* Ru2Ta3O10 (P2_1/c): r2SCAN meta-GGA atomic volume 11 Å^3/atom
* Ni4PtB2S (I4/mcm): r2SCAN meta-GGA atomic volume 10 Å^3/atom
* MgIn2Te4 (I-4): DFT (PBEsol) atomic volume 35 Å^3/atom
* ordered Sn0.5Si0.5O2 (Cmcm): DFT (PBEsol) atomic volume 12 Å^3/atom
* KTaN2 (I-42d): r2SCAN meta-GGA atomic volume 18 Å^3/atom
* Mg7Be15In2Te24 (P1): r2SCAN meta-GGA atomic volume 27 Å^3/atom
* La2PtO4 (I4/mmm): r2SCAN meta-GGA atomic volume 15 Å^3/atom
* TaS (R-3m): r²SCAN+rVV10 atomic volume 19 Å^3/atom
* Zr5CN4 (R-3m): r2SCAN meta-GGA atomic volume 12 Å^3/atom
* ZnUZr22O24N16 (Pm): r²SCANh atomic volume 14 Å^3/atom
* RuPdSi2 (Pmma): DFT (PBEsol) atomic volume 13 Å^3/atom
* forsterite (Mg2SiO4) (Pnma): HSEsol atomic volume 10 Å^3/atom; vs measured: volume = 10.34 Å³/atom (diffraction)
* Na2NiTeO6 (R-3): r²SCAN+rVV10 atomic volume 12 Å^3/atom
* NaLiBa2B12Se2 (C2/m): r2SCAN meta-GGA atomic volume 15 Å^3/atom
* Pd7SnSi2 (I4/mmm): r2SCAN meta-GGA atomic volume 16 Å^3/atom
* ordered Mg0.25Zn0.75O (Pmc2_1): r²SCAN+rVV10 atomic volume 12 Å^3/atom